Computed values

| formula | symmetry | system | theory | remark | result | expt. |
|---|---|---|---|---|---|---|
| intermetallic MnPt3Ni12 | P4/mmm | - | BEEF-vdW | doubtful: it includes the strain energy of another functional's geometry | formation energy -0.05 eV atom⁻¹ | - |
| intermetallic TaW7 | Cmmm | - | r²SCAN | - | aggregate shear-wave velocity VS 2.804 km s⁻¹; θD from the mean sound velocity 368.7 K | - |
| UAl2 | Fd-3m | +0.8% uniaxial strain along [001] | r²SCAN | - | net magnetic moment μ 1.00 μ_B/atom | - |
| calcium yttrium molybdenum oxide Ca3Y2MoO9 | P-3m1 | - | r²SCAN-L | - | orientationally averaged effective hole mass (harmonic average) 1.564 mₑ | - |
| stannite Cu2HgGeS4 | I-42m | +2% uniaxial strain along [100] | HSE | - | V/N 20.3 Å³ per atom | unstrained Cu2HgGeS4 (I-42m): volume = 19.84 Å³/atom (diffraction) |
| ordered Zn0.4Hg0.6S0.4Te0.6 | Cm | - | B3PW91 | - | calculated Eg 0.55 eV | - |
| ZnAg2SiS4 | Pc | at p = 3 GPa | r²SCAN | - | orientationally averaged effective hole mass (harmonic average) 0.848 mₑ | - |
| PbCu2GeS2Se2 | C2 | - | HSE | - | V/N 22.9 Å³ per atom | - |
| strontium silver oxide SrAgO2 | Cmmm | - | r²SCAN | - | V/N 15.3 Å³ per atom | - |
| magnesium thallium hafnium telluride MgTl2HfTe4 | P42/mcm | - | r²SCAN | - | DOS within ~0.4 eV of EF 0.217 states/eV per atom; total energy with respect to the I-42m-ordered phase 101.8 meV atom⁻¹ | - |
| intermetallic Ca2Sn | Pnma | - | PBEsol+D3(BJ) | doubtful: the gap is so narrow that the bands may be crossed or inverted | calculated Eg 0.04 eV | band gap = 0.9 eV (PbCl2 type) |
| C6H6S6 | P21/c | at p = 6 GPa | HSE06+D3 | - | a 7.527 Å; lattice parameter b 5.684 Å; lattice constant c 9.318 Å; volumetric mass density 2.296 g/cm³; avg. NN distance rNN 1.304 Å; shortest C–neighbor distance in the first coordination shell 1.081 Å | C6H6S6 (P21/c): a = 8.111, b = 6.146, c = 10.242 Å (293 K, X-ray diffraction, on the paper's own axes) |
| ScInPbI6 | P312 | - | WC | - | orientationally averaged effective hole mass (harmonic average) 1.280 mₑ; VRH shear modulus G 3.77 GPa; E_Hill 10.63 GPa; C44 6.69 GPa; aggregate shear-wave velocity VS 0.857 km s⁻¹ | - |
| Co3Ni5B8 | Cm | - | GGA-PBEsol | - | formation energy -0.36 eV atom⁻¹ | - |
| InAl3N3Sb | P3m1 | - | HSE | - | DOS within ~0.2 eV of EF 0.105 states/eV per atom | - |
| Hf4CN2 | P1 | 25% unlike-species pairs, P1 ordering | r²SCAN | - | formation energy -1.42 eV atom⁻¹ | - |
| gadolinium lithium sulfide GdLiS2 | R-3m | in the unit cell of GdInS2 | PBEsol+U+SOC | - | net magnetic moment μ 1.74 μ_B/atom | - |
| Zn4Cd2S5Se | P3m1 | - | Stillinger-Weber (force field) | - | C44 28.57 GPa; VRH Poisson's ratio 0.316; vL (polycrystal) 5.234 km s⁻¹; aggregate shear-wave velocity VS 2.716 km s⁻¹; θD from the mean sound velocity 324.1 K | - |
| calcium cobalt copper oxide Ca2Co2CuO5 | Amm2 | (001) plane strained biaxially by -1% | r²SCAN | doubtful | DOS within ~0.2 eV of EF 0.244 states/eV per atom; spin polarisation in the vicinity of the Fermi level -48.90 % | - |
| NaLa2TlS4 | P2/m | - | HSE | doubtful | electron effective mass 0.75 mₑ | - |
| titanium manganese telluride TiMnTe4 | P-3m1 | (0001) plane strained biaxially by -1.5% | rev-vdW-DF2 | - | DOS within ~0.2 eV of EF 0.590 states/eV per atom; spin polarisation in the vicinity of the Fermi level -23.92 %; maximum local spin moment 2.685 μB; MAE (positive for easy axis) 0.244 meV atom⁻¹; MAE density (easy axis if positive) 1.540 MJ/m³; local orbital moment on the most magnetic species 0.069 μB | - |
| HgCdSeTe | P-4m2 | - | Stillinger-Weber (force field) | - | V/N 30.8 Å³ per atom | - |
| ordered ZrS0.25Se1.5Te0.25 | P3m1 | - | HSE06+D3(BJ) | - | formation energy -1.52 eV atom⁻¹ | - |
| β-Cr2N | P-31m | +3% [1-100] uniaxial strain, lateral dimensions fixed | WC | - | DOS within ~0.2 eV of EF 1.045 states/eV per atom | - |
| Ni2CuSn | Fm-3m | +3% uniaxial strain along [110] | HSE03 | - | calculated Eg 0.00 eV | - |
| SC16 GaAs | Pa-3 | uniaxial strain ε = -4.5% along [111] | GGA-PBEsol | - | calculated Eg 0.00 eV | unstrained GaAs (ZnS type, F-43m): band gap = 1.35 eV (298 K) |
| strontium oxide SrO2 | Pnma | (010) plane strained biaxially by +1% | PET-OMat-S (machine-learned potential) | - | V/N 18.0 Å³ per atom | unstrained SrO2 (I4/mmm): volume = 13.76 Å³/atom (diffraction) |
| PtCu3Al4 | Im-3m | - | r²SCAN | - | volumetric mass density 7.693 g/cm³; avg. NN distance rNN 2.586 Å; a 5.973 Å; Cu-site bond length averaged over the 8 nearest neighbours 2.586 Å | - |
| intermetallic Nb4Ta3Mo2 | P-3m1 | - | r²SCAN | - | V/N 17.4 Å³ per atom | - |
| ordered HfS1.25Te0.75 | P3m1 | - | r²SCAN+D3(BJ) | - | DOS within ~0.4 eV of EF 0.234 states/eV per atom | - |
| Ti2ZnN | P63/mmc | +1% biaxial strain in the (0001) plane | vdW-DF-cx | - | DOS within ~0.2 eV of EF 0.510 states/eV per atom | - |
| C16H14IN3S2 | P1 | - | HSE06+D3(BJ) | - | calculated Eg 3.54 eV | - |